DFT results

When indium monophosphide (uniaxial strain ε = +1.2% along [111]) is calculated with PBEsol on HSE06 bands+SOC, the isotropically averaged electron mobility μ_e at 300 K is 3858 cm² V⁻¹ s⁻¹, the electron mobility parallel to the applied stress at 300 K is 3967 cm² V⁻¹ s⁻¹, the average electron mobility perpendicular to the stress at 300 K is 3804 cm² V⁻¹ s⁻¹, the p-type carrier mobility at 300 K (orientational average) is 196.5 cm² V⁻¹ s⁻¹, the hole mobility along the stress direction at 300 K is 93.46 cm² V⁻¹ s⁻¹ and the mean hole mobility transverse to the applied stress at 300 K is 248.1 cm² V⁻¹ s⁻¹. Measurements on unstrained InP (F-43m) find an electron mobility of 4600 cm²/(V s) (295 K) and a hole mobility of 150 cm²/(V s) (low-field).

We ran PBEsol on HSE06 bands+SOC on ScGaAl2N4 (space group P-42m) and found that its isotropically averaged electron mobility μ_e at 300 K is 445.8 cm² V⁻¹ s⁻¹, its electron mobility perpendicular to the c axis at 300 K is 412.6 cm² V⁻¹ s⁻¹, its electron mobility (∥ c, 300 K) is 512.4 cm² V⁻¹ s⁻¹, its average electron mobility μ_e parallel to the strain plane at 300 K is 412.6 cm² V⁻¹ s⁻¹ and its out-of-plane electron mobility at 300 K under in-plane strain is 512.4 cm² V⁻¹ s⁻¹.